Computed values

| crystal | space group | system | lab value | theory | remark | result |
|---|---|---|---|---|---|---|
| monoclinic Al3AsSb2 | Cm | - | - | HSE06 hybrid DFT | - | calculated energy gap 0.00 eV |
| cubic NiAuCuIn | F-43m | - | - | r2SCAN meta-GGA | - | electronic density of states near the Fermi level (within about 0.4 eV) 0.417 states/eV per atom |
| orthorhombic Pb3SSeTe | Imm2 | - | - | r²SCAN+rVV10+SOC | doubtful: it includes the strain energy of another functional's geometry | E_f -0.50 eV atom⁻¹ |
| Li3PO4 | P-43m | - | Li3PO4 (phase not stated): formation enthalpy = -2095.8 kJ/mol, or -2.7152 eV/atom (298.15 K) | MACE-MPA-0 (machine-learned potential) | - | E_f -2.49 eV atom⁻¹ |
| L12 Fe3Ge | - | -2% strain applied along the [001] axis | unstrained Fe3Ge (cubic L1_2 (ε1), Pm-3m): saturation moment per atom = 1.65 μB (0 K) | PBEsol+SOC | - | total magnetic moment per atom 1.56 Bohr magnetons per atom |
| CdSnCl6 | R-3 | - | - | DFT (PBEsol) | - | Voigt–Reuss–Hill shear modulus 14.51 GPa; VRH Young's modulus 36.62 GPa; C11 39.77 GPa; C12 11.78 GPa; C13 19.94 GPa |
| C9H6AuClN3PS3 | P-1 | - | volume = 14.03 Å³/atom (100 K, diffraction) | r²SCAN+D4 | - | volume 14.0 Å^3/atom |
| Re2Sn2S7Se | P3m1 | - | - | r²SCAN+rVV10 | - | volume 21.6 Å^3/atom |